compound; space group; theory; volume [Å^3/atom]; experiment
InNa5O4; P-42m; r2SCAN; 15.2; -
InBr3; R-3c; r²SCAN+rVV10; 28.9; InBr3 (C2/m): volume = 30.33 Å³/atom (diffraction)
Zr2SiH; I4/mcm; PBEsol; 14.7; -
LiNiSb; R-3m; r2SCAN; 17.0; -
Ni3Bi4Se3; R-3m; r2SCAN; 23.6; -
Al2K2Si3O10; Fdd2; r2SCAN; 15.2; -
MoTeSe; P-6m2; vdW-DF-cx; 22.2; -
ordered AgI0.75Cl0.25; Pm-3m; r²SCAN+rVV10; 26.3; -
melonite (NiTe2); -; PBEsol; 21.8; volume = 22.94 Å³/atom (diffraction)
Ag4Pd2Sr; I4/mmm; r2SCAN; 19.3; -
AgCaLiK2; P4/nmm; r2SCAN; 42.4; -
HoCu3S3; R-3; r²SCAN+rVV10; 17.0; -